{"formula": "ordered In0.2Ga0.4Al0.4P", "sg": "No. 160", "case": "-3% biaxial strain in the (11-20) plane", "xc": "PET-MAD-S 1.6 (machine-learned potential)", "cell volume per atom [Å³ per atom]": 20.5}
{"formula": "BN", "sg": "F-43m", "xc": "non-SCC DFTB+LJ (tight binding)", "computed band gap E_g [eV]": 9.51, "expt.": "band gap 6.4 eV (zincblende, 300 K, indirect)"}
{"formula": "2H-SnS2", "sg": "No. 164", "case": "+2.4% biaxial strain in the (0001) plane, other dimensions held", "xc": "PBE+D3(BJ)", "remark": "doubtful", "average ε_∞": 8.049, "expt.": "unstrained SnS2 (P-3m1): electronic permittivity 5.7 (along c)"}
{"formula": "Bi2SbTe3", "sg": "No. 156", "xc": "DFT-LDA", "G_H [GPa]": 25.92, "VRH-averaged elastic modulus E [GPa]": 64.89, "elastic stiffness c11 [GPa]": 83.57, "elastic stiffness c12 [GPa]": 23.71, "elastic stiffness c13 [GPa]": 31.20, "elastic stiffness c33 [GPa]": 56.51}
{"formula": "CsKCa2As2", "sg": "Pmmm", "xc": "PET-MAD-S 1.6 (machine-learned potential)", "formation energy per atom [eV per atom]": -0.77}
{"formula": "ReMo2WS8", "sg": "No. 8", "case": "-1.5% uniaxial strain along [010]", "xc": "r2SCAN+D3(BJ)", "longest Re bond length in the first coordination shell [Å]": 2.399, "average transverse strain [%]": 0.391}
{"formula": "TiN", "sg": "No. 139", "xc": "r2SCAN+rVV10", "density of states within about 0.2 eV of the Fermi energy [states/eV per atom]": 0.409, "mean Fermi speed [10⁵ m/s]": 4.866, "spin polarization near E_F [%]": -16.80, "largest on-site spin moment [μ_B]": 0.221}
{"formula": "Si5CGe4", "sg": "No. 44", "xc": "DFT-LDA", "cell volume per atom [Å³ per atom]": 18.0}
{"formula": "TiTaNb2N4", "sg": "P3m1", "xc": "LAK", "density of states within about 0.2 eV of the Fermi energy [states/eV per atom]": 0.329}
{"formula": "GeGaSbTe4", "case": "isolated sheet", "xc": "GGA-PBEsol", "formation energy per atom [eV per atom]": -0.09}
{"formula": "LuLaMgO4", "sg": "No. 107", "xc": "mBJ", "remark": "doubtful", "hole effective mass (harmonic mean over directions) [m_e]": 2.496}
{"formula": "GeS2", "sg": "No. 137", "case": "-3% biaxial strain in the (001) plane", "xc": "PBE+D3(BJ)", "a [Å]": 3.379, "c lattice constant [Å]": 11.10, "crystal density [g cm⁻³]": 3.583, "average nearest-neighbor distance [Å]": 2.226, "distance from sulfur to the closest atom in its first coordination shell [Å]": 2.226, "longest S bond length in the first coordination shell [Å]": 2.226, "expt.": "unstrained GeS2 (P42/nmc): a = 3.469, c = 10.975 Å (powder, Rietveld refinement); unstrained GeS2 (orthorhombic, Fdd2): density 2.94 g/cm³ (287 K)"}
{"formula": "ZnFeSSe", "sg": "No. 8", "case": "+1.6% biaxial strain in the (001) plane", "xc": "GGA-PBE", "cell volume per atom [Å³ per atom]": 21.5}
{"formula": "GaSc4YN6", "sg": "No. 65", "xc": "r2SCAN+rVV10", "hole effective mass (harmonic mean over directions) [m_e]": 0.364}
{"formula": "Ni5Au7AgIn3", "sg": "Amm2", "xc": "MACE-MPA-0 (machine-learned potential)", "cell volume per atom [Å³ per atom]": 16.5}
{"formula": "PNb2VO10", "sg": "No. 6", "xc": "SevenNet-0 (machine-learned potential)", "remark": "without LO-TO splitting", "highest phonon wavenumber at q = 0 (without LO–TO splitting) [cm⁻¹]": 994}
{"formula": "Cd3HgS3Se", "sg": "P3m1", "xc": "DFT-LDA", "cell volume per atom [Å³ per atom]": 25.3}
{"formula": "Ga2InScO6", "sg": "No. 146", "xc": "SevenNet-l3i5+D3(BJ) (machine-learned potential)", "lowest zone-centre optic mode frequency (negative when imaginary) [cm⁻¹]": 144.8}
{"formula": "W3MoS4Se4", "sg": "P3m1", "xc": "PBE+D3(BJ)", "electron effective mass [m_e]": 0.57}
{"formula": "rhombohedral AgBiSe2", "sg": "R-3m", "xc": "GGA-PBE", "cell volume per atom [Å³ per atom]": 25.2, "expt.": "volume 24.77 Å³/atom (diffraction)"}
{"formula": "ordered Nb0.5Ta0.5N", "sg": "No. 187", "xc": "MACE-MPA-0 (machine-learned potential)", "formation energy per atom [eV per atom]": -1.09}
{"formula": "NbHfN2", "sg": "No. 187", "xc": "GGA-PBEsol", "formation energy per atom [eV per atom]": -1.57}
{"formula": "AlB3N4", "sg": "No. 44", "case": "at 6 GPa", "xc": "PBE+D3", "computed minimum direct band gap [eV]": 3.136}
{"formula": "Hf2YKO6", "sg": "No. 123", "xc": "GGA-PBEsol", "electron effective mass [m_e]": 0.50}